Computed values

compound & symmetry & case & method & remark & result & observed \\
\hline
ordered Sn0.75Si0.25O2 & #148 & +3% [11-20] uniaxial strain & vdW-DF-cx & - & V/N 10.6 Å³ per atom & - \\
Ca2CoReO6 & #87 & - & PBE+U & doubtful & largest local spin magnetic moment μ_spin 2.594 Bohr magnetons & - \\
ordered Sn1.5Ge0.5C & #44 & - & MACE-MPA-0 (machine-learned potential) & without LO-TO splitting & highest-frequency Γ mode without LO–TO splitting 468 1/cm & - \\
ordered Si0.5Ge0.5 & #156 & -1% [1-100] uniaxial strain & GGA-PBE & - & V/N 21.9 Å³ per atom & - \\
ordered Mg0.5Zn0.5O & #8 & (100) biaxial strain, ε∥ = +2%, ε⊥ = 0 & HSE06+D3(BJ)-ATM & - & theoretical band-gap energy 3.60 eV & Mg0.5Zn0.5O (alloy): band gap 4.5 eV (film, metastable solid solution) \\
ordered Sn0.25Ge0.75S0.5Se0.5 & #6 & - & PBE0@PBE & - & theoretical direct gap Eg,dir 2.078 eV & - \\
CdCo2GeO5 & #129 & - & PBE+U & - & net spin moment 0.00 μB/atom & - \\
LaAsO4 & #36 & keeping the LaTaO4 lattice & GGA-PBE & - & average nearest-neighbour interatomic distance 1.907 angstrom; mean distance d_avg of the 6 nearest atoms from the As site 2.000 angstrom & - \\
eta-MgZn2 & P63/mmc & - & GGA-PBEsol & - & V/N 15.9 Å³ per atom & volume 16.23 Å³/atom (diffraction) \\
K5NiP2 & #194 & - & GGA-PBE & - & heat of formation -0.25 eV/atom & - \\
ordered Mg0.4Cd0.2Zn0.4Te & #44 & (010) biaxial strain, ε = +0.75% & PET-MAD-S 1.6+D3(BJ) (machine-learned potential) & - & V/N 31.5 Å³ per atom & - \\
WN & #186 & - & r2SCAN meta-GGA & - & softest optical mode frequency at q = 0 (negative if unstable) 88.91 1/cm & - \\
Li7Pb2 & #65 & - & GGA-PBE & - & theoretical band-gap energy 0.00 eV & - \\
tetragonal BaTiO3 & - & (001) biaxial strain, ε = -0.5% & GW (G0W0@LDA) & - & theoretical direct gap Eg,dir 3.896 eV & unstrained BaTiO3 (P4mm): smallest direct gap 3.05 eV (298 K, optical absorption) \\
WC-type NbN & - & - & GGA-PBE & - & theoretical band-gap energy 0.00 eV & NbN (δ, cubic, Fm-3m): band gap 0 eV (a metal, no gap) \\
Ti2CO & #187 & - & GGA-PBE & - & heat of formation -1.50 eV/atom & - \\
BiScO3 & #160 & pressure: 5 GPa & GGA-PBEsol & - & theoretical band-gap energy 2.69 eV & - \\
Fe3Ag3Sb2 & #99 & - & GGA-PBEsol & - & V/N 16.1 Å³ per atom & - \\
K2SnCl6 & P21/c & +2.4% biaxial strain in the (010) plane, other dimensions held & r2SCAN meta-GGA & - & average nearest-neighbour interatomic distance 2.624 angstrom; min. Sn–1NN distance 2.453 angstrom; d_max from Sn to its first coordination shell 2.458 angstrom & - \\
GeGa2S4 & #166 & pressure: 4 GPa & rev-vdW-DF2 & - & mean density of states in a window of roughly ±0.2 eV centred on EF 0.148 states/eV per atom & - \\
CaMg2Sb2 & #164 & +1% [11-20] uniaxial strain & GGA-PBE & - & theoretical band-gap energy 0.70 eV & - \\
Ru2PS2Br & #4 & - & PET-MAD-S 1.6 (machine-learned potential) & without LO-TO splitting & highest-frequency Γ mode without LO–TO splitting 453 1/cm & - \\
ordered In0.5Al0.5P0.5Sb0.5 & #160 & (0001) biaxial strain, ε∥ = +2%, ε⊥ = 0 & SevenNet-l3i5 (machine-learned potential) & without LO-TO splitting & highest-frequency Γ mode without LO–TO splitting 401 1/cm & - \\
ordered Rb0.5K0.5CdF3 & #225 & - & r2SCAN meta-GGA & - & ρ 4.475 g/cc; average nearest-neighbour interatomic distance 2.390 angstrom; unit-cell parameter a 8.827 angstrom; mean distance d_avg of the 6 nearest atoms from the Cd site 2.207 angstrom & - \\
ordered Ga0.5Al0.5N & #8 & - & PET-OMAD-S (machine-learned potential) & - & V/N 10.9 Å³ per atom & - \\
PbYGaO4 & #107 & - & GGA-PBE & - & ρ 7.469 g/cc; average nearest-neighbour interatomic distance 2.073 angstrom; unit-cell parameter a 3.714 angstrom; cell length c 13.86 angstrom; mean distance between the Pb site and its first-shell neighbors 2.189 angstrom & - \\
hcp Sc & #194 & - & r²SCAN+rVV10 & - & mean density of states in a window of roughly ±0.2 eV centred on EF 1.910 states/eV per atom; ⟨vF⟩ 2.403 10⁵ m/s & - \\
ZrHfCN & Cm & +3% biaxial strain in the (010) plane & r2SCAN meta-GGA & - & d_max from Zr to its first coordination shell 2.415 angstrom; out-of-plane strain normal to (010) -1.414 % & - \\
ordered In0.25Ga0.75As & #156 & - & HSE06 hybrid DFT & - & theoretical band-gap energy 0.50 eV & In0.25Ga0.75As (alloy, F-43m): band gap 1.18 eV (film, strained on GaAs, optical measurement) \\
zinc-blende GaAs & F-43m & +1.5% biaxial strain in the (001) plane & GGA-PBEsol & - & ρ 5.212 g/cc; average nearest-neighbour interatomic distance 2.465 angstrom; min. As–1NN distance 2.465 angstrom; d_max from As to its first coordination shell 2.465 angstrom; out-of-plane strain normal to (001) -1.360 % & unstrained GaAs (F-43m): density 5.318 g/cm³ (298 K) \\
PtPdNi2Ge4 & #6 & (001) biaxial strain, ε∥ = +2%, ε⊥ = 0 & WC & doubtful: the average over energy may be far from the value at the Fermi level itself, and can even change the other way & mean density of states in a window of roughly ±0.2 eV centred on EF 0.315 states/eV per atom & - \\
W6AlSiC4 & #187 & - & GGA-PBE & - & mean density of states in a window of roughly ±0.4 eV centred on EF 0.604 states/eV per atom & - \\